| compound | space group | system | functional | result | experiment |
|---|---|---|---|---|---|
| Rb6K6WO6 | R-3 | - | DFT-r2SCAN | ΔR between polarizations at 633 nm 5 points; imaginary part of the interband dielectric function averaged over 800–2500 nm 5.6; mean absorption cross section per unit volume of a small sphere in water at wavelengths from 700 to 1350 nm 45.0 μm² per μm³; mean absorption cross section per unit volume of a small sphere in water at wavelengths from 400 to 700 nm 9.7 μm² per μm³ | - |
| chromium trihydride | R3̄c | - | DFT-r2SCAN | bulk elastic modulus 35 GPa | - |
| Ag₄Pd₄Au₂Po₄Te₇ | C2/m | - | r2SCAN+rVV10 | smallest principal value of the plasma frequency tensor 3.19 eV; ħω_p (largest principal component) 3.53 eV; a-axis plasma frequency 3.31 eV; b-axis plasma energy ħω_p 3.44 eV; c-axis plasma energy ħω_p 3.46 eV; root-mean-square Fermi speed ⟨v_F²⟩^(1/2) 4.49 10⁵ m/s | - |
| Tl₄Ni₃PdO₁₄ | R3̄m | temperature: 300 | r2SCAN+U | κL along c at room temperature (r2SCAN+U, phonon BTE) 4.56 W/m·K | - |
| half-Heusler NbIrGe | - | temperature: 300 | DFT-r2SCAN | κL along c at room temperature (r2SCAN-BTE) 32.38 W/m·K | - |
| YB | P63/mmc | spin-orbit: if heavy | DFT-r2SCAN | logarithmic average phonon frequency ω_log in r2SCAN, including any spin-orbit correction 20.7 meV; clean-limit London penetration depth (r2SCAN, with any spin-orbit correction) 60 nm; ξ0 (clean limit, r2SCAN + any SOC correction) 81 nm; relative spread of the superconducting gap over the Fermi surface (r2SCAN, with any SOC correction) 92 %; λ × mean-squared phonon energy from r2SCAN (SOC correction included, if any) 588 meV² | - |
| NaSi₃As | R3m | - | DFT-r2SCAN | net spin moment 0.0 μ_B/atom | - |
| w-aluminum nitride | - | - | DFT-r2SCAN | electronic contribution to the dielectric constant 4.20; min. optical phonon freq. (Γ point) 250 cm⁻¹; maximum zone-center phonon frequency with LO-TO splitting 924 cm⁻¹; average frequency of the IR-active modes 653 cm⁻¹ | electronic permittivity = 4.6 |
| SrMg₂O₃ | Immm | (011) slab | DFT-r2SCAN | surface energy 1.2 J/m2 | - |
| TaNi2TeSe | Pnma | - | phonons alone in r2SCAN, at 300 K | r2SCAN electron mean free path at room temperature 3.3 nm | - |
| Cs₂In₂O₃ | P2₁3 | - | r2SCAN+rVV10 | net spin moment 0.0 μ_B/atom | - |
| InSbSeS₂ | R3m | - | DFT-HSE06 | computed smallest valence-to-conduction band separation at the same k-point 1.42 eV | - |
| VW₃Se₅S₃ | R3m | - | r2SCAN+rVV10 | net spin moment 0.0 μ_B/atom | - |
| LiSc₂O₃ | Immm | - | DFT-r2SCAN | formation energy from the elements -3.2 eV atom⁻¹ | - |
| tin monoxide | Pmn2₁ | - | HSE06, on the structure from r2SCAN+rVV10, of the electrons alone, at long wavelengths | HSE06 birefringence 0.355; refractive index from the HSE06 hybrid functional 2.474 | SnO (P4/nmm): refractive index = 2.78 (at 589 nm) |
| Mg₁₉BeSe₂₀ | P3m1 | - | DFT-HSE06 | computed smallest valence-to-conduction band separation at the same k-point 1.41 eV | - |
| Li₂Cd₃GeTe₃Se₂S | P1 | - | an optimally tuned hybrid with spin-orbit coupling | computed bandgap energy 2.0 eV | - |
| MgPtGe | Pnma | (112) surface | DFT-r2SCAN | work function 4.3 eV | - |
| KNa₃InGa₃BiSb₁₅ | Pm | - | r2SCAN+rVV10 | modulus of elasticity in shear 15 GPa; Young's modulus (Y) 38 GPa | - |
| Bi2Sb | P-3m1 | - | r2SCAN+rVV10 | crystallographic density Dx 9.23 g/cm3; energy relative to competing phases 69 meV/atom; cohesive energy 2.55 eV atom⁻¹; electronic DOS g(EF) 0.51 per eV per atom | Bi2Sb (R-3m): density = 8.886 g/cm³ (287.15 K, specific gravity of Bi-Sb alloy) |
| Zr2CuZn | Fm-3m | - | DFT-r2SCAN | bulk elastic modulus 116 GPa | - |
| MgZn₂S₃ | Imm2 | temperature: 300 | Boltzmann equation in PET-MAD, on a structure that the potential relaxed and DFT didn't | coherence (tunnelling) conductivity normalised to total κL at room temperature (BTE, MLIP force constants) 0.65 %; MLIP-BTE ratio of four-phonon to total scattering for heat-conducting modes at room temperature 8.8 %; thermal-conductivity-weighted median phonon mean free path at room temperature from the BTE with a machine-learning interatomic potential 250.8 nm; aa component of the lattice thermal conductivity tensor at room temperature (phonon Boltzmann equation, ML interatomic potential) 20.66 W/m·K; BTE-calculated LTC along the b axis at room temperature using a machine-learning force field (MLFF) 16.95 W/m·K; phonon thermal conductivity along the c axis at room temperature from the BTE with an ML potential 19.75 W/m·K | - |
| Mg₂CdZnS₄ | I4̄2m | - | DFT-r2SCAN | formation energy from the elements -1.3 eV atom⁻¹ | - |
| ScBeSi | P4/nmm | - | DFT-r2SCAN | formation energy from the elements -0.5 eV atom⁻¹ | - |
| AlV6S12 | Imm2 | - | DFT-r2SCAN | volume 18 A^3/atom | - |
| Hg₃O | P3₁21 | - | HSE06 with spin-orbit coupling | overall single-axis fraction of the CBM spin texture (HSE06) 88 %; valley splitting at the valence band maximum (HSE06) 21 meV; offset of the smallest direct gap above the band gap from the HSE06 hybrid functional with spin-orbit interaction 0.73 eV | - |
| YVO4 | I41/amd | - | r2SCAN+rVV10 | bulk elastic modulus 144 GPa | bulk modulus = 130 GPa (powder, high-pressure X-ray diffraction in nitrogen) |
| LaCu2CmO4 | R-3m | - | r2SCAN+U | crystallographic density Dx 6.83 g/cm3; energy relative to competing phases 26 meV/atom | - |
| HfNbBi₂ | Pmma | no spin | r2SCAN+D4 | volume 26 A^3/atom | - |
| TiSnF₆ | Pc | - | a learned potential, harmonic, on a structure that the potential relaxed and DFT didn't | lowest Γ-point optical phonon frequency from a machine-learned potential (negative if imaginary) 39 cm⁻¹; highest zone-centre mode wavenumber from an ML force field neglecting LO/TO splitting 702 cm⁻¹; lowest vibrational wavenumber among modes that double the unit cell (machine-learned force field, negative when imaginary) -25 cm⁻¹; frequency of the most unstable phonon mode with a machine-learned interatomic potential (negative, or 0 if all modes are stable) -25 cm⁻¹; upper limit of the phonon spectrum predicted by an ML potential 750 cm⁻¹ | - |
| TiGe₇O₁₆ | Cmmm | - | DFT-HSE06 | net spin moment 0.0 μ_B/atom | - |
| Ag2Be17S18 | P-4m2 | - | DFT-HSE06 | computed smallest valence-to-conduction band separation at the same k-point 2.35 eV; crystallographic density Dx 2.92 g/cm3; energy relative to competing phases 35 meV/atom | - |